Pb5SnS5Te [P3m1, trigonal] (-1% biaxial strain in the (11-20) plane) was studied in rVV10 (remark: doubtful: the gap is so narrow that the bands may be crossed or inverted), where its calculated lowest direct bandgap equals 0.469 eV.
In3AlAs4 [Pm, monoclinic] was studied in revPBE0, where its calculated lowest direct bandgap equals 1.512 eV.
ScAsO4 [Cmmm, orthorhombic] was studied in DSH, where its calculated lowest direct bandgap equals 3.957 eV.
AlSeCl7 [P1, triclinic] was studied in vdW-DF3-opt1, where its calculated lowest direct bandgap equals 2.792 eV.
AgGa4AlS8 [P-42m, tetragonal] (on the lattice of AgGa4AlSe8) was studied in HSE06, where its calculated lowest direct bandgap equals 2.153 eV.
KSeO2F [P21/m, monoclinic] was studied in evGW0@r2SCAN, where its calculated lowest direct bandgap equals 7.579 eV.
Mg3Zn3SnO8 [C2/m, monoclinic] (on the lattice of Mg3Zn3GeO8) was studied in DD-RSH-CAM, where its calculated lowest direct bandgap equals 5.756 eV.
α-PbO2-type SnO2 [Pbcn, orthorhombic] (+2.4% biaxial strain in the (001) plane) was studied in LDA, where its calculated lowest direct bandgap equals 1.116 eV. Measurements on SnO2 (Pbcn) find a band gap of 3.74 eV (film, optical transmission).
CsLiZnO2 [I-4m2] was studied in PBEsol, where its calculated lowest direct bandgap equals 2.568 eV.
Within r2SCAN0, Na2LaBiTeS3 [Pm, monoclinic] (-0.5% uniaxial strain along [001]) is found to have a calculated lowest direct bandgap of 3.505 eV.
SnSiO4 [Cmmm, orthorhombic] (+2% biaxial strain in the (010) plane) was studied in DD-RSH-CAM, where its calculated lowest direct bandgap equals 4.907 eV.
chalcopyrite-type CuPN2 (-3.6% uniaxial strain along [001]) was studied in r2SCAN, where its calculated lowest direct bandgap equals 2.349 eV.
MgHg2S3 [Cmc21, orthorhombic] was studied in evGW@r2SCAN, where its calculated lowest direct bandgap equals 1.951 eV.
Within MS2, RbKBr2F2 [Cmcm, orthorhombic] (+3% biaxial strain in the (100) plane) is found to have a calculated lowest direct bandgap of 2.638 eV.
NaGeAs [P63mc] (on the lattice of NaGeP) was studied in HSE06, where its calculated lowest direct bandgap equals 2.008 eV.
Within evGW0@r2SCAN, PbHg3TeSe3 [Cm, monoclinic] (on the lattice of CdHg3TeSe3) is found to have a calculated lowest direct bandgap of 1.612 eV.